Calculated properties

HSE06@PBE run on rhombohedral cesium germanium bromide, sheared by +1.5% between the [0001] and [11-20] axes finished: computed smallest direct gap = 0.960 eV
rev-vdW-DF2 run on trigonal Ge2Al2Te5 [P-3m1] finished: volume = 27 Å³ per atom
PBEsol run on rhombohedral ordered MgSn0.5Ge0.5O3 [R3] finished: formation energy = -2.2 eV per atom
GW (G0W0@PBE) run on zinc-blende beryllium oxide finished: computed smallest direct gap = 10.33 eV; vs measured: BeO (wurtzite, P63mc): band gap 10.59 eV
PET-OMat-S (machine-learned potential) run on ε-dititanium nitride [P42/mnm] finished: volume = 12 Å³ per atom; vs measured: volume 12.37 Å³/atom (diffraction)
MACE-MPA-0 (machine-learned potential) run on tetragonal ordered Na0.5Li0.5CuSe [P4mm], uniaxial [001] strain of -1.5% finished: volume = 18 Å³ per atom
vdW-DF2 run on Ba2CaWS6 [I4/m], +2% biaxial strain in the (100) plane finished: energy relative to the unstrained cell = 5.555 meV/atom, mean in-plane stress, positive in tension = 1.619 GPa
PET-MAD-S 1.6 (machine-learned potential) run on calcite-type sodium nitrate, uniaxial [11-20] strain of +0.5% finished: volume = 12 Å³ per atom; vs measured: unstrained NaNO3 (R-3c): volume 12.69 Å³/atom (diffraction)
PBEsol run on TiHf2NbO8 [Cmm2] (remark: doubtful: it includes the strain energy of another functional's geometry) finished: formation energy = -3.1 eV per atom
PBE+D3(BJ) run on Fe2SeTe [P4/nmm], +3% uniaxial strain along [110] finished: lattice constant a = 3.598 Å, lattice constant c = 11.81 Å, density = 6.917 g/cm³, mean distance to the nearest neighbour = 2.434 Å, shortest distance from Fe to its first shell of neighbours = 2.391 Å, longest distance from Fe to its first shell of neighbours = 2.586 Å
PBE run on tetragonal WCoAs [P4/nmm], constrained to the MnCoAs lattice finished: magnetic moment = 0.1 μB per atom
r²SCAN run on Ge5Si [Imm2], +0.75% biaxial strain in the (001) plane (remark: without LO-TO splitting) finished: highest zone-center phonon = 390 cm⁻¹
PBE run on Li2SbOF5 [P31], +1.6% biaxial strain in the (0001) plane finished: lattice constant a = 5.173 Å, lattice constant c = 13.79 Å, density = 3.845 g/cm³, mean distance to the nearest neighbour = 1.937 Å, shortest distance from O to its first shell of neighbours = 1.856 Å, longest distance from O to its first shell of neighbours = 1.911 Å
revPBE+D3(BJ) run on monoclinic indium monoselenide finished: lowest optical phonon at the zone centre (negative if imaginary) = 40.21 cm⁻¹
LDA run on trigonal LiCaInF6 [P-31c] (remark: doubtful: it includes the strain energy of another functional's geometry) finished: formation energy = -3.3 eV per atom
LDA run on orthorhombic IrNiGeSi [Pmn21] finished: formation energy = -0.5 eV per atom